DFT results

compound  symmetry  system  method  remark  result  experiment
HfO2: polar orthorhombic HfO2 with 1 H added, in charge state +1, structure 107a22  -  -  Ours   (PBEsol)  -  E − E_initial -0.67 eV  -
Th21As4O36  No. 174  -  r2SCAN  -  cell volume per atom 15.7 A^3/atom  -
CuZnF3  No. 167  -  HSE06  -  calculated bandgap 2.01 eV  -
ScIr4In4  No. 166  -  r2SCAN  -  heat of formation -0.43 eV/atom  -
Ba2Cu2ThTe5  Cm  -  r2SCAN+rVV10  -  ρ_calc 6.92 g/cm3; E_coh 4.39 eV/atom  -
10^17.55 cm⁻³ Cd-doped InSe from growth at 650 °C and anion share 1  -  -  Ours   (r2SCAN)  -  log10 hole carrier concentration (cm-3) 17.41; log₁₀ of the concentration of compensating charges in cm⁻³ 14.86; log₁₀(solubility/cm⁻³) 17.59; supersaturation (μ − μ_sat) -0.00763 eV  -
RbNa2Bi  Fm-3m  -  r2SCAN+rVV10  -  cell volume per atom 31.4 A^3/atom  -
ThSn2O4  I4/mmm  -  vdW-DF-cx  -  magnetic moment per atom 0.00 Bohr magnetons per atom  -
orthorhombic GeS  Pnma  -  HSE06  -  calculated smallest direct gap 1.71 eV  smallest direct gap = 1.7 eV (single crystal, 20 K, photoreflectance)
Mo2Ga3B2  No. 65  (0 1 0)-oriented surface, different surface termination  r2SCAN+rVV10  -  surface energy σ 0.81 J/m2  -
K2HfCl6  No. 14  -  r2SCAN+rVV10  -  ρ_calc 3.17 g/cm3; energy relative to competing phases -103 meV per atom; E_coh 4.15 eV/atom  -
NaGe3P3  No. 26  -  r2SCAN  -  magnetic moment per atom 0.00 Bohr magnetons per atom  -
cation-first GaIn3P2As2-on-AlGaAsSb heterojunction at a strain of −0.9%  -  -  HSE06 with PBE spin-orbit shift and PBE potential alignment  positive if it keeps its carrier in the second material  VBM offset 0.360 eV; offset between the conduction band minima -0.227 eV  -
LaScO3  Imma  -  r2SCAN  -  heat of formation -3.82 eV/atom  -
LiZrTe2  No. 164  -  r2SCAN+rVV10  -  ρ_calc 5.94 g/cm3; energy relative to competing phases -3 meV per atom; E_coh 4.27 eV/atom; density of states at the Fermi energy 0.49 per eV per atom  -
LiNi2Ga  No. 225  -  r2SCAN  -  largest site-resolved magnetic moment 0.20 Bohr magnetons; magnetization 0.09 T; spin polarization ratio at the Fermi energy (absolute value) 38 %; ferromagnetic stabilization energy relative to the lowest competing magnetic order 6 meV per magnetic atom  -